First-principles data

| crystal | symmetry | system | method | remark | result | experimental value |
|---|---|---|---|---|---|---|
| Zn3Cd2In2S8 | F222, no. 22 | (001) plane strained biaxially by -3.6%, remaining dimensions unchanged | PET-OMat-S+D3(BJ) (machine-learned potential) | - | lowest optical phonon at the zone centre (negative if imaginary) 32.26 cm⁻¹ | - |
| LaAuZn2 | R3m, no. 160 | - | MACE-MPA-0 (machine-learned potential) | - | lowest optical phonon at the zone centre (negative if imaginary) 48.06 cm⁻¹ | - |
| SrAg2Te2 | P-3m1, no. 164 | - | PET-OMAD-S (machine-learned potential) | doubtful: the cell is unstable against strain in DFT | elastic constant C11 69.49 GPa; elastic constant C12 36.56 GPa; elastic constant C13 32.83 GPa; elastic constant C33 65.30 GPa; elastic constant C44 -5.51 GPa | - |
| CaCuMgSi2 | I-4m2, no. 119 | - | PET-MAD-S 1.6 (machine-learned potential) | - | energy of formation -0.34 eV/atom | - |
| BaSc2HfO6 | R3 | - | SevenNet-0 (machine-learned potential) | - | shear modulus (Hill average) 58.22 GPa; Young's modulus (Hill average) 151.6 GPa; elastic constant C11 238.9 GPa; elastic constant C12 101.5 GPa; elastic constant C13 73.20 GPa; elastic constant C33 187.6 GPa | - |
| digallium pentatelluride | I4/m, no. 87 | - | DFT-LDA | - | energy of formation -0.20 eV/atom | - |
| potassium hexafluoroarsenate(V) | R-3, no. 148 | +3% [0001] uniaxial strain, lateral dimensions fixed | r²SCAN | without LO-TO splitting | top optical phonon 676 cm-1 | unstrained KAsF6 (R-3): highest zone-centre phonon 703 cm⁻¹ (powder, infrared absorption) |
| CsBaN3O6 | R3, no. 146 | - | r²SCAN+D4 | doubtful | hole mass (harmonic mean over directions) 3.632 m_e | - |
| Ra2SrCaBr8 | C2/m | +2% uniaxial strain along [010] | r²SCAN | - | lattice constant a 17.44 Å; lattice constant b 5.527 Å; lattice constant c 9.256 Å; density 4.598 g/cm³; mean distance to the nearest neighbour 3.154 Å; shortest distance from Sr to its first shell of neighbours 3.119 Å | - |
| Sn4AsI5 | C2/m, no. 12 | - | rev-vdW-DF2 | - | energy of formation -0.64 eV/atom | - |
| NiZn2Si | I4/mmm, no. 139 | lattice parameters set to NiCu2Si values | r²SCAN | - | density of states within about 0.2 eV of the Fermi level 0.337 states/eV per atom; mean Fermi velocity 6.746 10⁵ m/s; largest spin moment on one atom 0.000 μB | - |
| CaVZnF6 | P312, no. 149 | - | HSE | - | lattice constant a 5.350 Å; lattice constant c 4.883 Å; density 3.709 g/cm³; mean distance to the nearest neighbour 2.076 Å; shortest distance from Ca to its first shell of neighbours 2.294 Å; longest distance from Ca to its first shell of neighbours 2.294 Å | - |
| MgTa2Ti | P4/mmm | - | GGA-PBEsol | - | energy of formation 0.20 eV/atom | - |
| ScLaCuGa | F-43m, no. 216 | - | rVV10 | - | density of states within about 0.2 eV of the Fermi level 1.026 states/eV per atom; mean Fermi velocity 2.003 10⁵ m/s | - |
| Ba6Se3TeS2 | C2/m | -2% biaxial strain in the (001) plane | GGA-PBEsol | - | lowest optical phonon at the zone centre (negative if imaginary) 47.34 cm⁻¹; mean electronic relative permittivity 5.610; long-wavelength refractive index (mean over directions) 2.369 | - |
| HfTaGe | I4/mmm, no. 139 | - | GGA-PBEsol | - | volume 17.9 Å³/atom | - |